* InScLi2O4 [No. 119], (100) surface, film 10.6 angstroms in thickness: DFT-PBE calculated smallest direct gap 2.983 eV
* PbBrI [No. 160], 2D sheet, layer count 3: LDA (VWN) calculated smallest direct gap 2.197 eV
* Al2PAs [Cm]: HSE06+D4 calculated smallest direct gap 2.444 eV
* AlNaK2As2 [No. 72], (010) surface, film 22.7 angstroms in thickness: HSE06@PBE calculated smallest direct gap 1.576 eV
* PtSnSe4 [No. 13], 2D sheet, layer count 2: DFT (LDA) calculated smallest direct gap 1.008 eV
* CdMgSe2 [No. 31]: HSE06@PBE calculated smallest direct gap 2.305 eV
* ZnCd4Te5 [No. 44]: DFT-PBEsol calculated smallest direct gap 0.614 eV [measured: Cd0.8Zn0.2Te (alloy, F-43m): optical gap = 1.57 eV (300 K, transmission cut-on energy, optical transmission)]
* CdSnS2 [R3m], sheet, 1 layer: r2SCAN+D3(BJ) calculated smallest direct gap 1.025 eV
* Sb2SeTe2 [No. 166]: r2SCAN+rVV10 calculated smallest direct gap 0.336 eV [measured: Sb2SeTe2 (alloy, R-3m): band gap = 0.42 eV (98 K, FTIR)]
* Al2InPAs2 [No. 44]: HSE06@PBE calculated smallest direct gap 1.829 eV
* SiSn [No. 38], (010) surface, H-capped slab of thickness 8.4 Å: DFT (LDA) calculated smallest direct gap 1.136 eV
* Sr3P4 [Fdd2]: GLLB-SC calculated smallest direct gap 2.013 eV
* 2H-WSSe [No. 186], 2D sheet, layer count 2: DFT (r2SCAN) calculated smallest direct gap 1.197 eV [measured: WSSe (alloy, P63/mmc): optical gap = 1.77 eV (1 layer, micro-photoluminescence peak)]
* CdTeMoO6 [No. 113], 2D sheet, 1 layer thick: DFT-PBEsol calculated smallest direct gap 3.099 eV [measured: bulk CdTeMoO6 (tetragonal, P-421m): band gap = 3.59 eV]
* B4N2AsP [No. 160], (11-20) surface, film 5.9 angstroms in thickness: BLYP calculated smallest direct gap 0.963 eV
* GaIn4P5 [No. 44], (100) surface, film 8.2 angstroms in thickness: DFT-PBE calculated smallest direct gap 1.328 eV [measured: bulk Ga0.2In0.8P (alloy, F-43m): band gap = 1.54 eV (single crystal, 300 K, direct, absorption)]
* Si-I, (111) surface, H-capped slab of thickness 15.8 Å: TPSS calculated smallest direct gap 1.797 eV [measured: bulk Si (Fd-3m): smallest direct gap = 3.4 eV (298 K, at Γ)]
* MoSeTe [No. 31]: r2SCAN+D3(BJ) (remark: doubtful: the gap is so narrow that the bands may be crossed or inverted) calculated smallest direct gap 0.023 eV
* Ga2PAs [No. 115], (100) surface, film 13.7 angstroms in thickness: HSE06@PBE calculated smallest direct gap 1.857 eV [measured: GaP0.5As0.5 (alloy, F-43m): smallest direct gap = 2.04 eV (polycrystal, 1e+17 carriers per cm³, 300 K, electroreflectance)]
* GeSiO4 [No. 14], (001) surface, film 9.3 angstroms in thickness: DFT (r2SCAN) calculated smallest direct gap 3.290 eV
* AlIn4P3Sb2 [No. 160]: PBE0 calculated smallest direct gap 0.674 eV
* GaInSSe [No. 160], 2D sheet, layer count 3: HSE06@PBE calculated smallest direct gap 1.537 eV
* alpha-Ga2O3, (10-11) surface, film 4.2 angstroms in thickness: PBE+D3 calculated smallest direct gap 2.283 eV [measured: bulk Ga2O3 (corundum, R-3c): smallest direct gap = 5.32 eV]
* α-cristobalite GeO2 [No. 92], (001) surface, film 7.2 angstroms in thickness: DFT-PBE calculated smallest direct gap 2.268 eV [measured: bulk GeO2 (rutile, P42/mnm): band gap = 4.68 eV]